First-principles data

crystal, space group, system, functional, result, experiment
kermesite (antimony oxysulfide), -, -, strained cells' stresses (r2SCAN+rVV10), longitudinal elastic modulus (AMSET input) 52 GPa, -
monoclinic sodium tetrachloroindate (NaInCl4), C2/m, -, "full matrix elements in PBEsol, on HSE06's bands", μ_e from full e–ph matrix elements 27 cm² V⁻¹ s⁻¹, -
cubic BaMn4Cl12, Im-3, -, r2SCAN+U+rVV10, density 3.18 g/cm3; formation energy ΔE_cp relative to the most competing phases 36 meV/atom; density of states at the Fermi level 0.24 per eV per atom, -
LuInO3, P63cm, (11-20) surface, r2SCAN+rVV10, E_surf 1.23 J m⁻², -
orthorhombic Ca3Ni4As4, Immm, -, DFT-r2SCAN, net magnetic moment μ 0.00 Bohr magnetons per atom, -
Cu3MgV4O14, P1, -, Boltzmann equation in r2SCAN+U, "relative contribution of phonon coherences to the lattice thermal conductivity at room temperature (BTE, r2SCAN+U) 38.92 %; average frequency-normalised phonon broadening at room temperature from r2SCAN+U Boltzmann transport calculations 4.58 %", -
hexagonal DyMgPd, P-62m, -, DFT-r2SCAN, formation energy from the elements -0.70 eV atom⁻¹, -
trigonal Ti6Sn2N, P-3m1, -, DFT-r2SCAN, density 6.15 g/cm3; formation energy ΔE_cp relative to the most competing phases -16 meV/atom; E_coh 5.15 eV atom⁻¹; density of states at the Fermi level 0.66 per eV per atom, -
rhombohedral Na4Au3Al, R3m, element: Al, "HSE06, with a core hole and no reference", mean E_B(Al 2p3/2) from core-hole HSE06 72.68 eV, -
tetragonal BaRuO4, I41/a, -, DFT-HSE06, computed energy band gap 2.29 eV, -
orthorhombic Fe2Co3Al, Cmmm, -, DFT-r2SCAN, formation energy from the elements -0.33 eV atom⁻¹, -
tetragonal Si2BP, I-42d, -, "r2SCAN with independent particles and G0W0's gap, at long wavelengths", static birefringence Δn (IPA) 0.074; n(0) (IPA) 3.10, -
monoclinic nickel(II) pyrovanadate (Ni2V2O7), P21/c, -, "Meep, on r2SCAN+U with the gap of HSE06", wire-grid polarizer extinction ratio at 248 nm 24.4 dB; WGP transmittance at 248 nm 47 %, -
hexagonal rhodium monoboride, -, (10-13) surface plane, DFT-r2SCAN, E_surf 2.15 J m⁻², -
D019 Fe3Sn, -, -, r2SCAN+rVV10, maximum local moment m_max 2.76 μ_B; net magnetization 1.65 T; magnitude of the spin polarisation of the Fermi-level density of states 33 %; energy gain of the FM state over the most stable alternative spin configuration 49 meV per magnetic atom, "ordered moment 2.27 μB (single crystal, for Fe, 2 K, SQUID saturation magnetisation per Fe), saturation magnetisation 1.48 T (300 K)"
Fe13Ge2, P-1, (100) surface, DFT-r2SCAN, E_surf 2.11 J m⁻², -